{"compound": "CaLa2SnO6", "space_group": "R-3", "method": "WC", "theoretical lowest direct band-gap energy E_dir [eV]": 4.160}
{"compound": "monoclinic In2AlP2As", "space_group": "Cm", "method": "optB88-vdW", "mean atomic volume [Å³ per atom]": 25.5}
{"compound": "cubic LaAg3O4", "space_group": "Pm-3n", "system": "on the lattice of LaCu3O4", "method": "DFT (r2SCAN)", "mean density of states in a window of roughly ±0.4 eV centred on E_F [states/eV per atom]": 0.290}
{"compound": "Sc4Au4Te7Se", "space_group": "R3m", "method": "DFT-PBEsol", "remark": "doubtful: the gap is so narrow that the bands may be crossed or inverted", "theoretical band gap [eV]": 0.05}
{"compound": "monoclinic SrPtSbAs", "space_group": "Pm", "method": "PET-OMAD-S (machine-learned potential)", "mean atomic volume [Å³ per atom]": 23.9}
{"compound": "trigonal ordered TaSb0.5As0.25P0.25", "space_group": "P-3m1", "method": "SevenNet-0 (machine-learned potential)", "bulk elastic modulus [GPa]": 146}
{"compound": "monoclinic Cs2NiIClBr2", "space_group": "Pm", "method": "PET-OMat-S (machine-learned potential)", "formation energy per atom [eV/atom]": -1.30}
{"compound": "tetragonal Pt4CuZn3", "space_group": "I4/mmm", "system": "-1.5% biaxial strain in the (110) plane", "method": "DFT (r2SCAN)", "cell length a [Å]": 4.016, "lattice parameter c [Å]": 13.70, "volumetric mass density [g/cm^3]": 15.65, "average distance from each atom to its closest neighbor [Å]": 2.635, "distance from platinum to the closest atom in its first coordination shell [Å]": 2.635, "longest Pt–neighbour distance in the first coordination sphere [Å]": 2.882}
{"compound": "B2SbAs", "space_group": "Cm", "system": "+3% uniaxial strain along [100]", "method": "GLLB-SC", "theoretical lowest direct band-gap energy E_dir [eV]": 0.717}
{"compound": "antiperovskite Sr3SnO", "space_group": "Pm-3m", "method": "WC", "formation energy per atom [eV/atom]": -1.58}
{"compound": "rocksalt ScP", "method": "SOGGA", "formation energy per atom [eV/atom]": -1.52, "measured": "formation enthalpy = -343 kJ/mol (298 K, Knudsen effusion at 1767-2209 K)"}
{"compound": "tetragonal Ti2TaVN2", "space_group": "P4mm", "system": "-0.5% biaxial strain in the (100) plane", "method": "DFT (r2SCAN)", "reflectance at 589 nm [%]": 53.91, "589 nm refractive index": 2.842, "extinction coefficient at 589 nm": 3.147, "193 nm refractive index": 1.691, "extinction coefficient at 193 nm": 2.326}
{"compound": "orthorhombic Ag3SCl2", "space_group": "Immm", "method": "hybrid DFT (HSE06)", "mean density of states in a window of roughly ±0.2 eV centred on E_F [states/eV per atom]": 0.252}
{"compound": "cubic UV2", "space_group": "Fd-3m", "method": "DFT (r2SCAN)", "mean atomic volume [Å³ per atom]": 16.0}
{"compound": "cubic PdAgZnTl", "space_group": "F-43m", "method": "DFT-PBEsol", "bulk elastic modulus [GPa]": 111}
{"compound": "rhombohedral Pt3CuGe6", "space_group": "R-3m", "method": "DFT (r2SCAN)", "mean atomic volume [Å³ per atom]": 17.5}
{"compound": "rhombohedral BaCoC2O6", "space_group": "R-3m", "system": "spins alternating (0001) planes", "method": "r2SCAN+rVV10", "net magnetization [Bohr magnetons per atom]": 0.00}
{"compound": "rhombohedral ZnMn2CrO6", "space_group": "R3", "system": "+1.5% biaxial strain in the (0001) plane, other dimensions held", "method": "SOGGA11", "theoretical band gap [eV]": 0.00}
{"compound": "hexagonal HfMnGaC", "space_group": "P-6m2", "method": "WC", "remark": "doubtful: it includes the strain energy of another functional's geometry", "formation energy per atom [eV/atom]": -0.40}
{"compound": "Ta15Co", "space_group": "Cmmm", "method": "DFT (r2SCAN)", "mean density of states in a window of roughly ±0.4 eV centred on E_F [states/eV per atom]": 1.105}
{"compound": "CoPt3", "space_group": "Pm-3m", "method": "vdW-DF-cx", "mean atomic volume [Å³ per atom]": 14.2, "measured": "volume = 14.06 Å³/atom (diffraction)"}
{"compound": "tetragonal ordered Cd0.5Hg0.5BeSe2", "space_group": "I-42m", "method": "hybrid DFT (HSE06)", "CBM effective mass [m_0]": 0.16}
{"compound": "trigonal V3Mo2Cr4", "space_group": "P-3m1", "system": "+1.5% shear strain between [1-100] and [11-20]", "method": "DFT (r2SCAN)", "mean density of states in a window of roughly ±0.2 eV centred on E_F [states/eV per atom]": 0.535, "E_strain [meV per atom]": 0.766, "shear stress τ [GPa]": 1.322}
{"compound": "rhombohedral GeBi6Te10", "space_group": "R-3m", "method": "r2SCAN+D3(BJ)", "formation energy per atom [eV/atom]": -0.24, "measured": "formation enthalpy = -312.8 kJ/mol, or -0.1907 eV/atom (powder, 298 K, EMF of concentration cells)"}
{"compound": "Li2MnGeSe4", "space_group": "I-42m", "system": "spins up-up-down", "method": "PBEsol+U", "net magnetization [Bohr magnetons per atom]": 0.21}
{"compound": "monoclinic C20H14N2S6", "space_group": "P21/c", "system": "at 3 GPa", "method": "HLE17", "theoretical band gap [eV]": 0.81}
{"compound": "orthorhombic Zn6Se4TeS", "space_group": "C222", "method": "DFT (LDA)", "formation energy per atom [eV/atom]": -0.57}
{"compound": "Zr5Ir4Co", "space_group": "P4/mmm", "method": "vdW-DF", "mean density of states in a window of roughly ±0.2 eV centred on E_F [states/eV per atom]": 0.875, "DOS spin polarization near E_F [%]": -2.73, "maximum local spin moment [μB]": 0.647}
{"compound": "triclinic C10H6Cl2N2S2", "space_group": "P-1", "system": "at 1 GPa", "method": "r2SCAN+rVV10", "direction-averaged hole mass m_h (harmonic mean) [m_0]": 4.537}
{"compound": "monoclinic Sr3Al2In4", "space_group": "C2/m", "method": "HISS", "mean atomic volume [Å³ per atom]": 29.0}
{"compound": "monoclinic CsGaSe2", "space_group": "C2/c", "method": "SOGGA", "direction-averaged hole mass m_h (harmonic mean) [m_0]": 1.174, "isotropic shear modulus μ (Hill approximation) [GPa]": 7.20, "E_VRH [GPa]": 18.39, "polycrystalline Poisson's ratio ν (Hill average)": 0.276, "longitudinal sound speed in the polycrystalline material [km s⁻¹]": 2.257}
{"compound": "tetragonal ordered Mg0.5Cd0.5O", "space_group": "P4/nmm", "method": "SevenNet-l3i5 (machine-learned potential)", "remark": "without LO-TO splitting", "highest-frequency Γ mode without LO–TO splitting [cm⁻¹]": 545}